DFT results

1. VCrC (P3̄1m, trigonal): HSE06 hybrid DFT volume 10.0 Å³ per atom
2. Ca3Fe2O4Cl2 (I4/mmm): DFT (PBEsol) volume 13.8 Å³ per atom
3. ordered Hg₀.₅Zn₀.₅S (P6₃mc, hexagonal): DFT-LDA volume 21.4 Å³ per atom
4. FeIr₄In₃ (P4/mmm, tetragonal): MACE-MPA-0 (machine-learned potential) volume 16.3 Å³ per atom
5. ordered Ta₂.₅Nb₂.₅Mn (Pmm2, orthorhombic), Pmm2 order with 41% unlike pairs: DFT (PBEsol) volume 16.3 Å³ per atom
6. HfSn4Se10 (P-3m1), -3% uniaxial strain along [1-100]: HSE06+D3 volume 26.0 Å³ per atom
7. In₂GaBN₄ (R3m, rhombohedral): DFT (PBEsol) volume 12.0 Å³ per atom
8. VMo₃ (Fm3̄m, cubic), at 2.5 GPa: DFT-LDA volume 14.3 Å³ per atom
9. AlCrRh₄Ga₂ (P4/mmm, tetragonal), at 3 GPa: DFT (PBEsol) volume 13.1 Å³ per atom
10. SrTi₃O₇ (P2₁/m, monoclinic), +1% uniaxial strain along [100]: r2SCAN meta-GGA volume 12.3 Å³ per atom
11. A15 V3Ge (Pm-3n), +3% uniaxial strain along [110]: PET-MAD-S 1.6 (machine-learned potential) volume 13.5 Å³ per atom; vs lab value: unstrained V3Ge (Pm-3n): volume 13.65 Å³/atom (diffraction)
12. Cs₄RbAgO₂Se (P4/mmm, tetragonal): SevenNet-l3i5 (machine-learned potential) volume 38.0 Å³ per atom
13. ordered Sn₀.₅Ge₁.₅C₅ (R3m, rhombohedral): r2SCAN meta-GGA volume 9.7 Å³ per atom
14. B20 RuGe (P2₁3, cubic), +0.75% uniaxial strain along [001]: r2SCAN meta-GGA volume 14.3 Å³ per atom
15. C₆H₆In₂F₂Se₄ (P1̄, triclinic), at 1 GPa: rVV10 volume 15.6 Å³ per atom
16. Au2GeSe3 (Cmc21), -0.75% biaxial strain in the (100) plane: rev-vdW-DF2 volume 25.5 Å³ per atom
17. Ru3Ir4Co (Amm2), +1.5% uniaxial strain along [100]: DFT (PBEsol) volume 13.4 Å³ per atom
18. WSi (P2₁3, cubic), +3% uniaxial strain along [111]: DFT (PBEsol) volume 14.5 Å³ per atom
19. ZrNiCuSi₂ (I4̄m2, tetragonal): TM volume 13.7 Å³ per atom
20. C₁₀H₁₀O₄S₂ (P1̄, triclinic): SevenNet-l3i5+D3(BJ) (machine-learned potential) (remark: doubtful: it relaxed to a cell whose proportions differ from the given one's by over 8%) volume 9.8 Å³ per atom; vs lab value: volume 10.29 Å³/atom (296 K, diffraction)
21. CHN₅O₃ (Cc, monoclinic), -2.4% uniaxial strain along [001]: PET-MAD-S 1.6+D3(BJ) (machine-learned potential) volume 11.0 Å³ per atom; vs lab value: unstrained CHN5O3 (Cc): volume 11.22 Å³/atom (173 K, diffraction)
22. V₅W₂ (R3̄m, rhombohedral): r2SCAN meta-GGA volume 14.0 Å³ per atom
23. C15 PuRh₂: HSEsol volume 16.9 Å³ per atom; vs lab value: volume 17.49 Å³/atom (diffraction)
24. Y3Pt2Ag3 (P-62m): SevenNet-0 (machine-learned potential) volume 22.5 Å³ per atom